First-principles data

GeZrO3 [I4/m, tetragonal]; rev-vdW-DF2; heat of formation: -2.5 eV/atom
Hf2Ti2C3N [R3m, rhombohedral]; PBEsol; DOS near EF (about ±0.2 eV): 0.175 states/eV per atom
GeSn5N8 [Pm, monoclinic]; SevenNet-0 (machine-learned potential); Debye temperature ΘD from the average sound velocity: 329.2 K
LiNb2O5 [Cmmm, orthorhombic], +1.5% uniaxial strain parallel to [010]; r2SCAN; lattice parameter a: 4.037 angstrom; cell length b: 12.47 angstrom; lattice constant c: 3.900 angstrom; density ρ: 4.614 g cm⁻³; mean NN distance: 2.072 angstrom; distance from lithium to the closest atom in its first coordination shell: 2.774 angstrom
NbMoO5 [Amm2, orthorhombic], (001) biaxial strain, ε = -0.75%; PBEsol; DOS near EF (about ±0.2 eV): 0.326 states/eV per atom; DOS spin polarization near EF: -2.98 %; strain energy per atom: 2.085 meV/atom; avg. in-plane stress (+ = tension): -2.564 GPa
AlB3N4 [Imm2], at 1 GPa; PBE+D3(BJ); volume per atom: 10 Å³ per atom
ZrNi2Sb [P63/mmc, hexagonal]; PBEsol; heat of formation: -0.6 eV/atom
LuCoGa5 [P4/mmm, tetragonal], -1% uniaxial strain parallel to [001]; PBE; theoretical E_gap: 0.0 eV [experiment: unstrained LuCoGa5 (P4/mmm): band gap 0 eV (a metal, no gap)]
LaLuAl2O6 [I-42m, tetragonal]; PBE; lattice parameter a: 5.305 angstrom; lattice constant c: 7.581 angstrom; density ρ: 7.221 g cm⁻³; mean NN distance: 2.007 angstrom
Ga3BSb4 [P3m1, trigonal]; PBEsol (remark: doubtful); DOS near EF (about ±0.2 eV): 0.070 states/eV per atom
CSi2 [C2/m]; PBE; density ρ: 2.817 g cm⁻³; mean NN distance: 1.819 angstrom; lattice parameter a: 11.28 angstrom; cell length b: 3.233 angstrom; lattice constant c: 4.891 angstrom; β (conventional cell): 115.7 deg
Ta8CN7 [Pm, monoclinic], +3% [100] uniaxial strain, lateral dimensions fixed; r2SCAN; DOS near EF (about ±0.4 eV): 0.249 states/eV per atom; strain energy per atom: 13.63 meV/atom; uniaxial tensile stress (negative in compression): 11.08 GPa
PbHfTa2Se8 [Cm, monoclinic]; PBEsol; heat of formation: -0.6 eV/atom
Mn3TeO6 [R-3], -2% biaxial strain in the (0001) plane; MACE-MPA-0 (machine-learned potential) (remark: not the ground state); strain energy per atom: 6.562 meV/atom; avg. in-plane stress (+ = tension): -4.140 GPa
TiWN2 [Pmm2, orthorhombic]; PBEsol; GH: 260.6 GPa; polycrystalline Young's modulus (Hill): 627.1 GPa; VRH Poisson's ratio: 0.203; longitudinal sound speed in the polycrystalline material: 7.935 km/s; S-wave velocity of the polycrystalline material: 4.843 km/s; Debye temperature ΘD from the average sound velocity: 746.5 K
CdVBiO6 [P-1, triclinic]; PBE+U; harmonic mean of the directional hole effective masses: 1.447 m_0
HfZr3Se8 [P-4m2, tetragonal]; HSE06@PBE; theoretical minimum direct energy gap: 1.260 eV
Al2PAs [P-4m2, tetragonal], (001) biaxial strain, ε = -2.4%; PBE; lattice parameter a: 3.877 angstrom; lattice constant c: 5.742 angstrom; density ρ: 3.075 g cm⁻³; mean NN distance: 2.397 angstrom; distance from arsenic to the closest atom in its first coordination shell: 2.443 angstrom; first-shell As bond distance (max.): 2.443 angstrom
Hf3ZrO8 [Amm2, orthorhombic], (001) biaxial strain, ε = -0.8%; PBE; lattice parameter a: 3.569 angstrom; cell length b: 7.135 angstrom; lattice constant c: 10.52 angstrom; density ρ: 9.356 g cm⁻³; mean NN distance: 2.058 angstrom; distance from oxygen to the closest atom in its first coordination shell: 2.054 angstrom
VN [P63/mmc], +1.5% biaxial strain in the (0001) plane; PET-OMat-S (machine-learned potential); strain energy per atom: 8.158 meV/atom; avg. in-plane stress (+ = tension): 9.731 GPa
NaVP2S7 [C2, monoclinic]; PET-OMat-S (machine-learned potential); lowest Γ-point phonon frequency excluding acoustic modes (imaginary reported as negative): 45.58 cm-1
MnPtPdNi5 [Pmmm, orthorhombic]; PBEsol; DOS near EF (about ±0.2 eV): 1.499 states/eV per atom; DOS spin polarization near EF: -39.54 %; maximum local spin moment: 3.324 μB
NiAs-type nickel bismuthide; PBE; DOS near EF (about ±0.2 eV): 0.675 states/eV per atom; ⟨vF⟩: 5.947 10⁵ m/s
Zn3InAlO6 [R3m, rhombohedral], +1.5% [11-20] uniaxial strain, lateral dimensions fixed; PBE; harmonic mean of the directional hole effective masses: 1.047 m_0; strain energy per atom: 1.597 meV/atom; uniaxial tensile stress (negative in compression): 3.168 GPa
WC-type TaC [P-6m2]; PBE; density ρ: 13.81 g cm⁻³; mean NN distance: 2.275 angstrom; lattice parameter a: 3.050 angstrom; lattice constant c: 2.879 angstrom; mean distance between the tantalum site and the 6 closest atoms: 2.275 angstrom [experiment: TaC (fcc, Fm-3m): density 14.5 g/cm³]
2H-SiC [P63mc], +0.8% biaxial strain in the (10-10) plane; GFN1-xTB (tight binding); electron effective mass: 0.56 m_0 [experiment: unstrained SiC (α, P63mc): electron mass 0.6 m_e (averaged effective mass)]
Sc2SnSiO7 [Cm, monoclinic]; rigid-ion Morse (force field) (remark: doubtful: it relaxed to a cell whose proportions differ from the given one's by over 8%); lowest Γ-point phonon frequency excluding acoustic modes (imaginary reported as negative): -56.62 cm-1
Ru5Co3Al8 [Pmmm]; PET-OMat-S (machine-learned potential); bulk modulus: 184 GPa
SrPtAs [P63/mmc, hexagonal]; PBE; lowest Γ-point phonon frequency excluding acoustic modes (imaginary reported as negative): 48.29 cm-1
wurtzite gallium(III) arsenide [P63mc, hexagonal], (0001) biaxial strain, ε = -1.5%; Tersoff (force field) (remark: without LO-TO splitting); highest optical phonon frequency at Γ: 358 cm-1 [experiment: GaAs (P63mc): highest zone-centre phonon 267 cm⁻¹ (nanostructure, Raman scattering at room temperature)]
IrPt2NiAl4 [Pmm2, orthorhombic]; r2SCAN (remark: doubtful: it includes the strain energy of another functional's geometry); heat of formation: -0.9 eV/atom
In2GaAlSe6 [P-6m2, hexagonal]; MACE-MPA-0 (machine-learned potential); bulk modulus: 58 GPa